Computed values

When trigonal YPO$_2$S in P3m1, no. 156 is calculated with HSE06, the calculated bandgap is 3.2 eV.

When tetragonal Ga$_2$Se$_2$Te in I4$_1$md, no. 109 (ε$_{biax}$ = -4.5% in the (110) plane, all other strains zero) is calculated with TPSS, the calculated bandgap is 1.5 eV.

We ran HSE12s on Mg2HfS3O in Cm and found that its calculated bandgap is 3.4 eV.

We ran LDA on monoclinic ordered Sn$_{0.5}$Ge$_{0.5}$S in Pm, no. 6 and found that its calculated bandgap is 0.0 eV.

We ran HSE06 on tetragonal Cs$_2$MgH$_4$ in I4/mmm, no. 139 and found that its calculated bandgap is 4.0 eV.

When orthorhombic Cs$_2$Ag$_2$ZnHgSe$_4$ in C222, no. 21 is calculated with r2SCAN+D3(BJ)-ATM, the calculated bandgap is 0.7 eV.

When rhombohedral cadmium carbodiimide in R$\bar{3}$m, no. 166 ([0001], [11$\bar{2}$0] shear strain component = +1.5%) is calculated with HSE06, the calculated bandgap is 3.6 eV.

When MgTaPt2 in Pmm2 is calculated with LDA, the calculated bandgap is 0.0 eV.

When hexagonal HfBe$_2$ in P6/mmm, no. 191 is calculated with HSE06, the calculated bandgap is 0.0 eV.

We ran LC-ωPBE on rhombohedral ZnAlSbTe in R3m, no. 160 (uniaxial strain ∥ [1$\bar{1}$00]: +1%) and found that its calculated bandgap is 6.3 eV.

We ran TASK on orthorhombic SrCd$_2$O$_3$ in Immm, no. 71 and found that its calculated bandgap is 1.1 eV.

When monoclinic YSc$_3$O$_8$ in Cm, no. 8 is calculated with r2SCAN0, the calculated bandgap is 6.5 eV.

We ran BLYP on tetragonal LaPtIrGe$_2$ in I$\bar{4}$m2, no. 119 (remark: doubtful: it relaxed to a cell whose proportions differ from the given one's by over 8%) and found that its calculated bandgap is 0.0 eV.

We ran SCAN+rVV10 on trigonal TaNbSiC$_3$ in P3m1, no. 156 (in the unit cell of TaCrSiC$_3$) and found that its calculated bandgap is 0.0 eV.

We ran DD-PBE0 on tetragonal BaSrCa$_2$O$_4$ in P4/mmm, no. 123 and found that its calculated bandgap is 4.8 eV.

We ran HSE06 on MnV3Se8 in P-3m1 and found that its calculated bandgap is 0.0 eV.

When Ta2NbAsP2 in Amm2 (-2% uniaxial strain along [001]) is calculated with HSE06, the calculated bandgap is 0.0 eV.

When Ti4MoWC4 in Pm is calculated with r2SCAN+rVV10, the calculated bandgap is 0.0 eV.

We ran PBE0 on orthorhombic InAl$_3$P$_2$As$_2$ in Cmm2, no. 35 and found that its calculated bandgap is 2.6 eV.

When tetragonal Ca$_4$AsSe$_2$Cl in I4/mmm, no. 139 is calculated with DSH, the calculated bandgap is 2.8 eV.

We ran HISS on tetragonal AgMg$_2$GaO$_4$ in I$\bar{4}$2m, no. 121 and found that its calculated bandgap is 3.3 eV.

When cubic LiTaIrGa in F$\bar{4}$3m, no. 216 (in the unit cell of LiTaIrAl) is calculated with PBEsol+SOC, the calculated bandgap is 0.5 eV.

We ran PBEsol on Y2Zr2Zn3Cd in I4mm and found that its calculated bandgap is 0.0 eV.

We ran HSE06 on rhombohedral ordered AlAs$_{0.625}$Sb$_{0.375}$ in R3m, no. 160 and found that its calculated bandgap is 1.2 eV.

When cubic Ti$_4$O in Pm$\bar{3}$m, no. 221 (in the unit cell of Zr$_4$O) is calculated with HSE06, the calculated bandgap is 0.0 eV.

We ran LDA on tetragonal RbNaCdTe$_2$ in I$\bar{4}$m2, no. 119 and found that its calculated bandgap is 0.9 eV.

When KGaH in R-3m is calculated with r²SCAN, the calculated bandgap is 0.0 eV.

We ran HSE06 on HfNbTi2N4 in I4/mmm and found that its calculated bandgap is 0.0 eV.

When Ga3PAs2 in I-4m2 is calculated with r2SCAN+D3(BJ)-ATM, the calculated bandgap is 1.5 eV.

We ran mTASK on LiO in P42/mnm and found that its calculated bandgap is 5.6 eV. Measurements on LiO (P63/mmc) find an optical gap of 3.0 eV (powder, 295 K, UV/Vis diffuse reflectance).

We ran HSE06 on triclinic ZnSc$_2$SSe$_3$ in P1, no. 1 and found that its calculated bandgap is 2.8 eV.

We ran HSE06 on Cd2AuAg6Zn3 in C2/m and found that its calculated bandgap is 0.0 eV.